Computed values

MACE-MPA-0+D3(BJ) (machine-learned potential) run on Zn2PI [P3m1, trigonal] (remark: without LO-TO splitting) finished: highest zone-center phonon frequency = 342 cm⁻¹
HSE06@PBE run on monoclinic BiSrO3 finished: calculated band gap = 1.13 eV
DFT-LDA run on Li8GeO6 [P6_3cm, hexagonal], +4.5% uniaxial deformation along [1-100] finished: hole mass (harmonic mean over directions) = 2.240 m_e, energy relative to the unstrained cell = 6.890 meV/atom, uniaxial stress, positive in tension = 5.474 GPa
SCAN run on MgS [F-43m], +1.5% uniaxial strain along [111] finished: volume = 22.6 Å³ per atom [experiment: unstrained MgS (Fm-3m): volume = 17.61 Å³/atom (diffraction)]